Simulation summary

At the HSEsol level, Ba2O6SnZr (P-3m1) shows a theoretical energy gap of 5.83 eV. Measurements on BaZr0.5Sn0.5O3 (alloy, Pm-3m) find a band gap of 4.2 eV (UV-vis diffuse reflectance at room temperature).